formula	symmetry	case	functional	remark	result	experiment
Ti3NiS6	R-3	biaxial ε∥ = +0.8%, (0001) plane	BEEF-vdW	-	average volume per atom 17.4 A^3/atom	unstrained Ti3NiS6 (R-3): volume 16.95 Å³/atom (diffraction)
Na6Fe2O5	Cm	-	SOGGA	doubtful: it includes the strain energy of another functional's geometry	formation energy -1.21 eV atom⁻¹	-